Computed values

* ZnCd3SSe3 (space group P3m1), uniaxial strain ε = +0.75% along [1-100]: DFT-HSE06 a-axis length 4.230 angstrom, lattice constant c 13.89 angstrom, volumetric mass density 5.212 g/cm3, mean nearest-neighbor separation 2.561 angstrom, shortest Cd nearest-neighbour distance 2.548 angstrom, maximum first-shell bond length around cadmium 2.649 angstrom
* Sr6SnO8 (strontium tin oxide) (space group Fm-3m): DFT-r2SCAN a-axis length 10.15 angstrom, volumetric mass density 4.900 g/cm3, mean nearest-neighbor separation 2.352 angstrom
* Zr3PdNiCuAl3 (space group P-6), +0.75% biaxial strain in the (11-20) plane: DFT-r2SCAN a-axis length 6.679 angstrom, lattice constant c 3.942 angstrom, volumetric mass density 6.406 g/cm3, mean nearest-neighbor separation 2.600 angstrom, shortest Zr nearest-neighbour distance 2.694 angstrom, maximum first-shell bond length around zirconium 3.114 angstrom
* Co-Pd-Ni compound CoPdNi (space group Imm2), (001)-plane biaxial strain: +0.8%: DFT-PBEsol a-axis length 2.610 angstrom, length of lattice vector b 3.566 angstrom, lattice constant c 7.743 angstrom, volumetric mass density 10.32 g/cm3, mean nearest-neighbor separation 2.513 angstrom, shortest Co nearest-neighbour distance 2.507 angstrom
* In5GaP6 (indium gallium phosphide) (space group P3m1), (0001)-plane biaxial strain: +2%: DFT-r2SCAN a-axis length 4.194 angstrom, lattice constant c 20.14 angstrom, volumetric mass density 4.492 g/cm3, mean nearest-neighbor separation 2.529 angstrom, shortest P nearest-neighbour distance 2.378 angstrom, maximum first-shell bond length around phosphorus 2.574 angstrom
* GeRhF6 (space group R-3): DFT-PBEsol a-axis length 5.050 angstrom, lattice constant c 13.60 angstrom, volumetric mass density 4.801 g/cm3, mean nearest-neighbor separation 1.864 angstrom
* C14H16Cl2N2O6 (space group P-1), at 0.5 gigapascals: r2SCAN+D3(BJ) a-axis length 4.904 angstrom, length of lattice vector b 7.016 angstrom, lattice constant c 11.63 angstrom, volumetric mass density 1.736 g/cm3, mean nearest-neighbor separation 1.162 angstrom, shortest H nearest-neighbour distance 1.019 angstrom; vs measured: C14H16Cl2N2O6 (P-1): a = 4.966, b = 7.477, c = 11.845 Å (single crystal, 180 K, single-crystal X-ray diffraction, on the paper's own axes)
* Hf-Zr-Mn compound HfZr2Mn3 (space group P-3m1), NM calculation: DFT-r2SCAN a-axis length 4.474 angstrom, lattice constant c 10.94 angstrom, volumetric mass density 9.211 g/cm3, mean nearest-neighbor separation 2.723 angstrom
* Cu2Cr3TaS8 (copper chromium tantalum sulfide) (space group R-3m), parallel spins: DFT-PBEsol a-axis length 7.024 angstrom, lattice constant c 16.41 angstrom, volumetric mass density 5.121 g/cm3, mean nearest-neighbor separation 2.266 angstrom
* Ti-Nb-Rh-In compound TiNbRh6In4 (space group Fmmm): DFT-r2SCAN a-axis length 6.235 angstrom, length of lattice vector b 6.242 angstrom, lattice constant c 20.09 angstrom, volumetric mass density 10.34 g/cm3, mean nearest-neighbor separation 2.720 angstrom
* Sr-Cu-Al compound Sr2Cu2Al (space group R-3m), (0001)-plane biaxial strain: -2.4%: DFT-r2SCAN a-axis length 4.166 angstrom, lattice constant c 27.84 angstrom, volumetric mass density 3.921 g/cm3, mean nearest-neighbor separation 2.675 angstrom, shortest Cu nearest-neighbour distance 2.441 angstrom, maximum first-shell bond length around copper 2.546 angstrom
* ZrRhGa (space group P-62m): DFT-r2SCAN (remark: doubtful: the k-mesh, or the interpolation on it, may be too coarse) a-axis length 7.255 angstrom, lattice constant c 3.330 angstrom; vs measured: a = 7.214, c = 3.367 Å (X-ray diffraction)